Computed values

* trigonal AuYS2 [P3m1]: PBEsol0 theoretical energy gap 1.44 eV
* monoclinic CuAg3In4S8 [Pm]: HSE06 (remark: doubtful: the step to a band edge, which was taken from another method's bands, may not hold here) theoretical energy gap 0.00 eV
* wurtzite HgS [P63mc], (11-20) surface, 8.3 Å film: HSE06 theoretical energy gap 1.81 eV; vs experimental value: bulk HgS (phase not stated): band gap 2.0 eV (pigment vermilion)
* MnZnTe2, (10-10) thin film, about 11 Å thick, with Se for the outermost Te: PW91 theoretical energy gap 0.00 eV
* In3Ga2P2As3 [R3m]: HSE06 theoretical energy gap 0.65 eV
* monoclinic Na2ZnSiO4 [Pc]: HSE06@PBE theoretical energy gap 5.13 eV
* YNbO4 [P21]: HSE03 theoretical energy gap 3.84 eV; vs experimental value: YNbO4 (C2/c): band gap 4.1 eV
* LiGaAsI [R3m], (11-20) surface, 8.3 Å film: HSE06@PBE theoretical energy gap 2.04 eV
* 2H-WTe2, freestanding sheet, 1 layer: LDA theoretical energy gap 1.27 eV; vs experimental value: WTe2 (1T' monolayer, Pmn21): band gap 0.06 eV (monolayer, film, ARPES)
* trigonal Mg4H2O5 [P-3m1], freestanding sheet, 1 layer: PBE+D3(BJ) theoretical energy gap 2.63 eV
* cubic In4P3N [P-43m]: PBEsol theoretical energy gap 0.00 eV
* orthorhombic HfSi2C3 [Cmc21], (110) face, 14.9 Å film: PBEsol theoretical energy gap 0.27 eV
* δ-GaSe [P63mc]: PBE0@PBE theoretical energy gap 2.16 eV; vs experimental value: GaSe (P63mc): band gap 3.5 eV (film, 1 layer, 77 K, scanning tunnelling spectroscopy)
* trigonal ordered Cd0.25Hg0.25Zn0.5S [P3m1], (11-20) face, 7.9 Å film: r2SCAN theoretical energy gap 2.18 eV
* elpasolite Cs2AgInCl6: HSE06@PBE theoretical energy gap 2.24 eV
* trigonal MgZn2Te3 [P3m1], (11-20) face, 6.7 Å film: r2SCAN+rVV10 theoretical energy gap 2.11 eV
* cubic Ca3AsBr3 [Pm-3m]: r2SCAN theoretical energy gap 2.01 eV
* hexagonal ordered InSe0.5S0.5 [P63mc], freestanding sheet, 1 layer: PW91 theoretical energy gap 1.70 eV
* Ge2SSe [P21/m]: HSE06@PBE theoretical energy gap 1.51 eV; vs experimental value: Ge2SSe (alloy, Pnma): band gap 1.28 eV (optical absorption)
* monoclinic ordered Al0.6Ga0.4P0.6As0.4 [Cm]: B3LYP theoretical energy gap 2.83 eV
* ScGeBiTe4 [R3m], sheet, 1 layer: HSE06 theoretical energy gap 1.26 eV
* α-GeTe [R3m], (11-20) face, 6.3 Å film: LDA theoretical energy gap 0.49 eV; vs experimental value: bulk GeTe (R3m): optical gap 0.8 eV (crystalline, approximate absorption edge, probably Burstein-shifted above the true gap)
* trigonal ordered Al0.5In0.5CuO2 [P-3m1]: PBE theoretical energy gap 0.61 eV
* trigonal YScAlN3 [P3m1], (11-20) face, 9.5 Å film: HSE06 theoretical energy gap 1.98 eV
* orthorhombic In3P2As [C2221]: r2SCAN theoretical energy gap 0.53 eV
* Ti3Ta2NbC6 [P2/m]: LDA (VWN) theoretical energy gap 0.00 eV
* cubic ordered Zn0.5Cd0.5Cr2S4 [F-43m]: PBEsol theoretical energy gap 0.19 eV
* ordered SnTe0.75S0.75Se0.5, freestanding sheet: r2SCAN+D3(BJ) theoretical energy gap 0.00 eV
* LiBGeO4 [I-4]: GLLB-SC theoretical energy gap 7.56 eV
* 1T-CrTe2 [P-3m1], sheet, 2 layers: vdW-DF theoretical energy gap 0.00 eV
* zinc-blende GaP, (110) face, 3.9 Å film: HSE06@PBE theoretical energy gap 2.63 eV; vs experimental value: GaP (F-43m): band gap 2.25 eV (p-type)
* monoclinic Te2GeO6 [P21/c]: PBEsol theoretical energy gap 3.62 eV